DFT results

Task: estimate the HSE06 result for CdO (cadmium oxide) (space group P6₃/m, No. 176).
Answer: calculated band gap 1.48 eV
Experiment gives CdO (Fm-3m) an optical gap of 2.3 eV (direct).

Task: estimate the r2SCAN result for Zr2CrN (space group R-3m).
Answer: calculated band gap 0.00 eV

Task: estimate the HSE06 result for Ni₃Sn (space group P6₃/mmc, No. 194) (-1.2% uniaxial strain along [1-100]).
Answer: calculated band gap 0.00 eV
In the lab, unstrained Ni3Sn (P63/mmc) shows a band gap of 0 eV (a metal, no gap).

Task: estimate the HSE06 result for RbLaO₂ (space group R3m, No. 160) (on the lattice of CsLaO2).
Answer: calculated band gap 4.43 eV